Calculations on ReMoS2Se2 (P3m1) with LDA yield an electronic DOS in a window of about ±0.2 eV centered on the Fermi energy of 0.478 states/eV per atom.
Calculations on BaIn4Si3 (P4/mmm) (ε_[100] = +1.6%, uniaxial) with revPBE yield an electronic DOS in a window of about ±0.2 eV centered on the Fermi energy of 0.470 states/eV per atom, a strain energy Es of 0.326 meV/atom and a tension-positive uniaxial stress of 0.161 GPa.
Calculations on CrVBi2 (P-3m1) ((0001) in-plane biaxial strain of +0.8%) with PBEsol yield an electronic DOS in a window of about ±0.2 eV centered on the Fermi energy of 0.964 states/eV per atom, a degree of spin polarisation around EF of 58.96 %, a maximum site-projected spin moment of 2.980 Bohr magnetons, a strain energy Es of 0.861 meV/atom and an average in-plane stress (σxx + σyy)/2 (tensile > 0) of 0.791 GPa.
Calculations on Ba2BiTaO6 (P4/mmm) (under an applied pressure of 12 GPa) with RPBE yield an electronic DOS in a window of about ±0.2 eV centered on the Fermi energy of 0.111 states/eV per atom.
Calculations on Ti3MoN2 (Imm2) with PBE yield an electronic DOS in a window of about ±0.2 eV centered on the Fermi energy of 0.655 states/eV per atom.
As measured, CrSb (hexagonal, P63/mmc) at ambient pressure has an ordered moment of 2.7 μB (for Cr, neutron diffraction). Calculations on NiAs-type chromium monoantimonide (P63/mmc) (under an applied pressure of 2.5 GPa) with PBE yield an electronic DOS in a window of about ±0.2 eV centered on the Fermi energy of 0.575 states/eV per atom, a degree of spin polarisation around EF of 20.87 % and a maximum site-projected spin moment of 2.397 Bohr magnetons.
Calculations on AlBNP (P3m1) with LDA yield an electronic DOS in a window of about ±0.2 eV centered on the Fermi energy of 0.209 states/eV per atom.
With r²SCAN, we obtain for Ba2TaRuO6 (P4/mmm) (ε_[100] = -3%, uniaxial) an electronic DOS in a window of about ±0.2 eV centered on the Fermi energy of 0.181 states/eV per atom, a degree of spin polarisation around EF of -73.18 %, a maximum site-projected spin moment of 0.810 Bohr magnetons, a strain energy Es of 11.51 meV/atom and a tension-positive uniaxial stress of -8.992 GPa.
In experiments on Ni (Fm-3m), the ordered moment is 0.6 μB (fcc, for Ni, 0 K, neutron diffraction). Calculations on Ni (Fm-3m) with LDA yield an electronic DOS in a window of about ±0.2 eV centered on the Fermi energy of 1.799 states/eV per atom, a mean Fermi speed of 2.682 10⁵ m/s, a degree of spin polarisation around EF of -79.24 % and a maximum site-projected spin moment of 0.617 Bohr magnetons.
In the lab, unstrained Co2B (tetragonal I4/mcm) shows an ordered moment of 0.76 μB (for Co, magnetization). Calculations on Co2B (I4/mcm) (-1.5% biaxial strain in the (001) plane) with PBE yield an electronic DOS in a window of about ±0.2 eV centered on the Fermi energy of 0.925 states/eV per atom, a degree of spin polarisation around EF of -46.45 %, a maximum site-projected spin moment of 1.041 Bohr magnetons, a strain energy Es of 5.386 meV/atom and an average in-plane stress (σxx + σyy)/2 (tensile > 0) of -7.095 GPa.
With r²SCAN, we obtain for SnTiReTe6 (Cm) an electronic DOS in a window of about ±0.2 eV centered on the Fermi energy of 0.358 states/eV per atom.
Calculations on ordered Zr0.5Ti0.5Si2 (Amm2) ((001) in-plane biaxial strain of +1%) with PBE yield an electronic DOS in a window of about ±0.2 eV centered on the Fermi energy of 0.240 states/eV per atom.
With PBEsol, we obtain for LaCoO2S (Pmm2) an electronic DOS in a window of about ±0.2 eV centered on the Fermi energy of 0.594 states/eV per atom, a degree of spin polarisation around EF of -16.59 % and a maximum site-projected spin moment of 0.343 Bohr magnetons.
Calculations on WNi2Al (Fm-3m) with WC yield an electronic DOS in a window of about ±0.2 eV centered on the Fermi energy of 0.650 states/eV per atom and a mean Fermi speed of 3.996 10⁵ m/s.
With PW91, we obtain for HfTiGeSi3 (C2) an electronic DOS in a window of about ±0.2 eV centered on the Fermi energy of 0.352 states/eV per atom.
Calculations on ordered NiGe0.25Si0.75 (Pm) ((001) in-plane biaxial strain of +0.8%) with PBE yield an electronic DOS in a window of about ±0.2 eV centered on the Fermi energy of 0.290 states/eV per atom, a strain energy Es of 1.238 meV/atom and an average in-plane stress (σxx + σyy)/2 (tensile > 0) of 1.980 GPa.
With vdW-DF-cx, we obtain for TiIn (Pm-3m) (lattice parameters set to HfIn values) an electronic DOS in a window of about ±0.2 eV centered on the Fermi energy of 1.385 states/eV per atom, a degree of spin polarisation around EF of 26.28 % and a maximum site-projected spin moment of 0.642 Bohr magnetons.
Calculations on K2MoCl6 (Fm-3m) (+2.25% biaxial strain in the (111) plane, other dimensions held) with PBEsol yield an electronic DOS in a window of about ±0.2 eV centered on the Fermi energy of 0.579 states/eV per atom, a degree of spin polarisation around EF of 100 %, a maximum site-projected spin moment of 1.564 Bohr magnetons, a strain energy Es of 1.164 meV/atom and an average in-plane stress (σxx + σyy)/2 (tensile > 0) of 0.773 GPa.
Calculations on L12 PdCu3 (Pm-3m) with PBE yield an electronic DOS in a window of about ±0.2 eV centered on the Fermi energy of 0.369 states/eV per atom and a mean Fermi speed of 7.058 10⁵ m/s.
With optB88-vdW, we obtain for InBC (P63/mmc) an electronic DOS in a window of about ±0.2 eV centered on the Fermi energy of 0.252 states/eV per atom.
Calculations on MnFe2Ni3 (P2/m) with AM05 yield an electronic DOS in a window of about ±0.2 eV centered on the Fermi energy of 1.021 states/eV per atom, a degree of spin polarisation around EF of 23.13 % and a maximum site-projected spin moment of 2.432 Bohr magnetons.
Calculations on a nanosheet of MoTe2 (molybdenum(IV) telluride) (+1% in-plane uniaxial strain perpendicular to the shortest lattice vector) with PBEsol (remark: doubtful) yield an electronic DOS in a window of about ±0.2 eV centered on the Fermi energy of 0.227 states/eV per atom.
With PBE, we obtain for Hf2SSe2Te (P3m1) (remark: doubtful) an electronic DOS in a window of about ±0.2 eV centered on the Fermi energy of 0.163 states/eV per atom.
Calculations on PdNi3Ge4 (Pm) (under an applied pressure of 1.5 GPa) with PBEsol yield an electronic DOS in a window of about ±0.2 eV centered on the Fermi energy of 0.337 states/eV per atom.